First-principles data

alpha-quartz SiO2 (space group P3221) | r2SCAN+rVV10 | enthalpy of formation -3.1 eV/atom [experiment: formation enthalpy = -910.6 kJ/mol (298.15 K, CODATA key value)]
Y2MgNSe2F (space group P21/m), (100) surface | r2SCAN+rVV10 | VBM depth below vacuum 4.8 eV